Calculated properties

When SiGe (R-3m) is calculated with r2SCAN, the computed band gap is 0.64 eV. In experiments on Si0.5Ge0.5 (alloy, amorphous), the optical gap is 1.43 eV (film, hydrogenated a-Si,Ge:H, about 50 at.% Ge, magnetron sputtered, Tauc plot).

We ran PBEsol on GaAl3O6 (R3) and found that its computed band gap is 4.77 eV. Experiment gives GaAl3O6 (alloy, R-3c) a band gap of 7.88 eV (film, XPS energy-loss onset).

We ran HSE06 on VNCl (Cmmm) (under 2 GPa pressure) and found that its computed band gap is 0.00 eV.

We ran PBE on Ni4GeSi3 (R3) ([11-20], [0001] shear strain component = +3.6%) and found that its computed band gap is 0.00 eV.

When hafnium titanium silicide (HfTiSi4) (Amm2) (ε_[001] = +2%, uniaxial) is calculated with PBE, the computed band gap is 0.00 eV.

We ran GW (G0W0@PBE) on wurtzite AlSb (P63mc) and found that its computed band gap is 1.65 eV. Experimentally, AlSb (cubic, F-43m) has a band gap of 1.62 eV (298 K).

We ran r2SCAN on silver thallium selenide (AgTlSe) (Pnma) (at the lattice parameters of AgTlTe) and found that its computed band gap is 0.00 eV.

When lithium vanadium niobium oxide (Li2VNbO6) (R-3) is calculated with PBEsol, the computed band gap is 1.23 eV.